DFT results

LaHg3Al (space group I4mm), +0.5% biaxial strain in the (001) plane | r2SCAN+SOC | DOS within ~0.2 eV of EF 0.405 states/eV per atom | E_strain 0.355 meV per atom | half-trace of the in-plane stress tensor (compression negative) 0.482 GPa
tetragonal Al3 Ni1 Pt1 Ru1 (space group P4mm) | r2SCAN | volume 13.1 Å3/atom
rhombohedral Cd1 O8 Si2 Zn3 (space group R-3m) | HSE06+BSE | 589 nm refractive index with excitonic contributions included 1.922
cubic Ag1 P1 Pd1 (space group F-43m) | HSE06 | volume 16.7 Å3/atom
orthorhombic Fe5 Ir1 (space group Cmmm) | HSE06 | DOS within ~0.2 eV of EF 0.308 states/eV per atom | electron spin polarization in an energy window around EF -27.62 % | maximum spin magnetic moment on a single atom 3.200 μB
PbO (space group Imm2) | TPSS | theoretical energy band gap 1.11 eV [measured: PbO (phase not stated): band gap 2.76 eV]
tetragonal In1 Se1 Zr1 (space group P4/nmm) | HSE06 | DOS within ~0.2 eV of EF 0.331 states/eV per atom
cubic V1 Zn3 (space group Pm-3m) | MACE-MPA-0 (machine-learned potential) | volume 14.0 Å3/atom [measured: volume 14.24 Å³/atom (diffraction)]